* Al4Ni3Ag (P-4m2), +0.8% uniaxial strain along [001]: HSE06 mean density of states in a window of roughly ±0.2 eV centred on E<sub>F</sub> 0.228 states/eV per atom
* Ag<sub>4</sub>AlGa<sub>3</sub>Se<sub>8</sub> (No. 5): HSE06 calculated electronic band gap 1.62 eV
* PtS<sub>2</sub> (No. 166), at 4 gigapascals: DD-r²SCANH calculated electronic band gap 1.54 eV [observed: PtS2 (P-3m1) at ambient pressure: band gap = 0.95 eV]
* CaMgSb2 (I4/mmm): r²SCAN bulk modulus B 40 GPa
* InTe<sub>2</sub> (No. 164): LDA (remark: doubtful: it includes the strain energy of another functional's geometry) E − E(Cmcm) 34.06 meV atom⁻¹
* CaNS3 (R-3): r²SCAN+D3(BJ) mean density of states in a window of roughly ±0.2 eV centred on E<sub>F</sub> 0.162 states/eV per atom
* MoSiGe (No. 153): PET-MAD-S 1.6 (machine-learned potential) average volume per atom 14.1 A^3/atom
* Mn<sub>2</sub>Fe<sub>3</sub>Co<sub>2</sub> (No. 8): PET-OMat-S (machine-learned potential) bulk modulus B 164 GPa
* WZ GaAs: r²SCAN average volume per atom 22.8 A^3/atom [observed: GaAs (F-43m): volume = 22.59 Å³/atom (diffraction)]
* In<sub>3</sub>Al<sub>2</sub>N<sub>3</sub>P<sub>2</sub> (No. 8): HSE06 calculated lowest direct band-gap energy E<sub>dir</sub> 0.506 eV
* zincblende MgSe (No. 216), +2.25% [001]/[110] shear strain: GLLB-SC CBM effective mass 0.24 m_0
* Cr<sub>3</sub>NbHf<sub>2</sub>N<sub>6</sub> (No. 156), at 2.5 gigapascals: PBEsol net magnetization 0.59 Bohr magnetons per atom